First-principles data

Al3Co2Pd [P-3m1, No. 164] was studied in r2SCAN, where its magnetic moment per atom equals 0.28 μ_B/atom. Within r2SCAN, CGeMo2 [R3m, No. 160] is found to have a bulk resistivity × MFP, basal plane of 8.232 10⁻¹⁶ Ω m² and a c-axis resistivity–mean free path product of 13.65 10⁻¹⁶ Ω m². BaMn2NAs [I4mm] was studied in SevenNet-0 (machine-learned potential) (remark: without LO-TO splitting), where its highest optical phonon frequency at Γ equals 591 cm^-1. Within PET-MAD-S 1.6 (machine-learned potential), Al6Ga3Hf2Zr [Fmmm, No. 69] (+1.6% biaxial strain in the (001) plane, other dimensions held) (remark: without LO-TO splitting) is found to have a highest optical phonon frequency at Γ of 306 cm^-1. Al2RhRu2Ti [Cmmm, No. 65] was studied in PBEsol, where its lowest q = 0 optical phonon frequency ν_opt (minus sign if imaginary) equals 134.9 cm^-1. Within r2SCAN, SrNiSeO6 [P312] is found to have an average electron effective mass of 2.29 mₑ. Within PBEsol, LiPdSnY [F-43m, No. 216] is found to have a C44 of 69.30 GPa, a νH of 0.262, a longitudinal sound speed in the polycrystalline material of 4.733 km s⁻¹, a polycrystalline transverse sound velocity of 2.689 km s⁻¹ and a Debye temperature from elastic constants of 337.3 K. Within PET-OMat-S+D3(BJ) (machine-learned potential), Rh2O3(II)-type Ga2O3 (+1% biaxial strain in the (100) plane) is found to have an elastic strain energy of 1.836 meV atom⁻¹ and a ⟨σ∥⟩ (tension positive) of 2.991 GPa. Br6LuRbZn [P312, No. 149] was studied in r2SCAN, where its static εr equals 7.6. Cs2F6PRb [Fm-3m, No. 225] (on the lattice of Cs2RbAsF6) was studied in HSE06, where its calculated lowest direct bandgap equals 5.131 eV. Ga2Ge2La [P-3m1, No. 164] was studied in BEEF-vdW, where its mean atomic volume equals 23.7 Å^3/atom. Within BEEF-vdW, Sn3TiS7Te [P3m1] (remark: doubtful: it relaxed to a cell whose proportions differ from the given one's by over 8%) is found to have a heat of formation of -0.59 eV/atom. Within HSEsol, CaNiPd [Imma, No. 74] is found to have a mean density of states in a window of roughly ±0.2 eV centred on EF of 0.347 states/eV per atom. Within PBEsol, B11 AgTi [P4/nmm, No. 129] is found to have a mean atomic volume of 16.6 Å^3/atom. Experimentally, AgTi (P4/mmm) has a volume of 17.17 Å³/atom (diffraction). Within WC, V4Nb [R-3m] is found to have a mean density of states in a window of roughly ±0.2 eV centred on EF of 1.727 states/eV per atom. C2Si2V3W [P3m1, No. 156] was studied in r2SCAN, where its mean density of states in a window of roughly ±0.2 eV centred on EF equals 0.552 states/eV per atom.